With SevenNet-0 (machine-learned potential), we obtain for CaLaGeSn [C2] a volume of 29 Å³/atom.

Calculations on Ti3Co2Ga3 [P-62m, hexagonal] with DFT (PBEsol) yield a volume of 14 Å³/atom.

As measured, Tb2O3 (C2/m) has a volume of 14.19 Å³/atom (diffraction). With SevenNet-0 (machine-learned potential), we obtain for Tb2O3 [P-3m1] a volume of 14 Å³/atom.

Calculations on LaUW2B8 [Amm2] with PET-OMat-S (machine-learned potential) yield a volume of 11 Å³/atom.

Calculations on MnNiV2O7 [C2] with DFT (r2SCAN) (remark: not the ground state) yield a volume of 12 Å³/atom.

With DFT (r2SCAN), we obtain for WTaAs3 [C2/m, monoclinic] a volume of 18 Å³/atom.

With PET-OMAD-S (machine-learned potential), we obtain for Hf3ZrV4C6N2 [Pm] a volume of 10 Å³/atom.

Calculations on Pd4CuSn [C2/m, monoclinic] with PET-MAD-S 1.6 (machine-learned potential) yield a volume of 15 Å³/atom.

With DFT (PBEsol), we obtain for Ga6PAs5 [Cm] a volume of 22 Å³/atom.

With DFT (PBEsol), we obtain for InAlSb2 [R3m, rhombohedral] a volume of 32 Å³/atom.

Calculations on CaSnZnCdO4 [Pm, monoclinic] with MACE-MPA-0 (machine-learned potential) yield a volume of 17 Å³/atom.

Calculations on BiSb3Te3S3 [Pm, monoclinic] with DFT (PBEsol) yield a volume of 29 Å³/atom.